First-principles data

Within r2SCAN meta-GGA, CPZr3 (space group Cmcm) is found to have a degree of elongation of the equilibrium particle shape of 1.02, a flatness of the equilibrium crystal shape of 1.21, a Wulff area fraction of the main facet family of 42.9 %, an area-weighted mean surface energy from the Wulff construction of 1.94 J/m^2, an energy of formation for a particle 5 nanometres in size of -0.911 eV per atom and a sphericity of the Wulff shape of 0.92.

The (010) surface of Nb3O15Sb5 (space group Pnc2) (atoms: as cut) was studied in r²SCAN+rVV10, where its E_vac − E_VBM (semilocal DFT) equals 7.48 eV and its semilocal electron affinity χ = E_vac − EC equals 5.48 eV.

The (100) surface of Cu2GeHgS2Se2 (space group C2) was studied in r2SCAN meta-GGA (remark: on (100), next to Cu and S), where its r2SCAN H2(g) dissociative chemisorption barrier equals 1.492 eV, its dissociative chemisorption energy of H2 with fragments on neighbouring sites at the r²SCAN level equals 1.45 eV and its r2SCAN transition-state energy for H2 dissociation equals 1.49 eV.

Within r2SCAN meta-GGA, the (110) surface of Pu2Tl3 (space group I4/mmm) is found to have a WF of 3.25 eV.

Ca3La2S12Zr3 (space group P-62m) (NM calculation) was studied in r2SCAN meta-GGA, where its atomic volume equals 22.9 Å³/atom.

Within r2SCAN meta-GGA, Cu6Si2Y (space group P4/mmm) is found to have an atomic volume of 13.8 Å³/atom.

Within r2SCAN meta-GGA, Al5CoMn (space group P4/mmm) (transition: Curie) is found to have an energy of the disordered local moment (DLM) state above the ordered state of 67 meV per spin, a ratio of spin-disordered to spin-ordered local moment magnitude of 95 % and a pressure difference Δp (magnetically disordered minus ordered) of 0.4 GPa.

The (110) surface of CuTa (space group P4/nmm) was studied in r²SCAN+rVV10, where its surface formation energy equals 2.58 J/m^2.

As7Ca8F8Mg8O32P (space group C2) was studied in r²SCANh, where its atomic volume equals 12.0 Å³/atom.

GeHfPd (space group Pnma) was studied in r2SCAN meta-GGA, where its net magnetization equals 0.00 μB per atom.

Sc2Ti2O7 (space group Fd-3m) was studied in HSE06 hybrid DFT, where its computed smallest valence-to-conduction band separation at the same k-point equals 4.00 eV.

The (110) surface of chalcopyrite lithium selenoindate was studied in RPBE, where its O adsorption energy (RPBE) equals 1.62 eV, its ΔE_ads(CO) at the RPBE level equals -0.08 eV and its RPBE adsorption energy difference ΔE_O − ΔE_CO equals 1.70 eV.

Within HSEsol, AsO3Sc (space group R3m) is found to have a computed smallest valence-to-conduction band separation at the same k-point of 5.77 eV, a crystallographic density Dx of 3.94 g/cm3 and an energy relative to competing phases of 38 meV per atom.

SbScY (space group P4/nmm) was studied in r2SCAN meta-GGA (remark: the magnetic order is undecided), where its net magnetization equals 0.12 μB per atom.

Within r2SCAN meta-GGA, the (310) surface of Nb4GaB (space group P4/mcc) is found to have a surface formation energy of 2.70 J/m^2.

stibioclaudetite (AsO3Sb) was studied in r²SCAN+rVV10, where its atomic volume equals 15.9 Å³/atom. Experimentally, it has a volume of 16.22 Å³/atom (diffraction).

O6PaV3 (space group R3) was studied in HSE06 hybrid DFT, where its computed smallest valence-to-conduction band separation at the same k-point equals 1.87 eV, its crystallographic density Dx equals 6.84 g/cm3 and its energy relative to competing phases equals 37 meV per atom.

An interstitial O atom (O_i) in SnS2 (stannic sulfide) (space group Fd-3m) was studied in the study of a defect (r²SCAN, against HSE06's band edges), where its E_form (mid-gap Fermi level, growth conditions favoring the defect) equals 1.29 eV and its interstitial formation energy at mid-gap (elemental reference) equals -0.78 eV.

Sc5Se6 (space group C2/m) was studied in r²SCAN, quasi-harmonic to first order, where its average linear CTE at room temperature (r2SCAN) equals 12.5 ppm/°C, its mean linear CTE (300–1000 K, r2SCAN) equals 13.4 ppm/°C, its thermodynamic Gruneisen parameter γth at room temperature from the r2SCAN meta-GGA equals 1.45 and its αV BT (300 K, r²SCAN) equals 2.63 MPa/K.

Within the study of adsorption in HSE06+D4 (starting from r²SCAN's structures), the (001) surface of Ba3InIr (space group Pnma) is found to have a ΔE_ads of C (HSE06-D4) of 2.40 eV, a ΔE_ads of O (HSE06-D4) of -1.25 eV and an E_ads(C) − E_ads(O) (HSE06+D4) of 3.654 eV.

Sc7ZrB24O48 (space group P1) was studied in r2SCAN meta-GGA, where its formation enthalpy equals -2.85 eV per atom.

Within r2SCAN meta-GGA, F5NaSn (space group C2/c) is found to have a net magnetization of 0.00 μB per atom.

Mn3Pd5 (space group Cmmm) was studied in r2SCAN meta-GGA, where its γ (most stable face and termination) equals 1.56 J/m^2 and its electron work function for the energetically most favorable surface orientation and termination equals 4.57 eV.

A neutral Bi-site vacancy (VBi) in Bi3S6Sc (space group R-3) (at the Bi-rich extreme) was studied in r²SCAN+rVV10, where its ΔEf equals 3.34 eV.

Within DD-r²SCANH with spin-orbit coupling, MgZrO3 (magnesium zirconium trioxide) (space group R-3) is found to have a computed VBM–CBM gap of 7.44 eV.

MnIn8(PF6)7F6 (space group P1) was studied in r2SCAN meta-GGA, where its computed VBM–CBM gap equals 1.35 eV.

Within r2SCAN meta-GGA, the (100) surface of Ca16Ge15HfO48 (space group P-1) is found to have a surface formation energy of 1.54 J/m^2.

Within r2SCAN meta-GGA, the (10-1) surface of Al2Ca5O14Si3 (space group C2/c) (remark: may be polar) is found to have a surface formation energy of 1.29 J/m^2.

Within PBE0, colquiriite lithium calcium aluminium fluoride is found to have a formation enthalpy of -3.75 eV per atom.

Within r²SCAN+D4, TaSe3 (space group P21/m) is found to have an atomic volume of 22.1 Å³/atom.

Within revTPSS, cubic Laves phase Ir2Y is found to have an atomic volume of 17.6 Å³/atom. As measured, Ir2Y (Fd-3m) has a volume of 17.58 Å³/atom (diffraction).

Within r²SCAN+rVV10, Ruddlesden-Popper Ba3S7Zr2 (space group I4/mmm) is found to have a bulk modulus K of 67 GPa.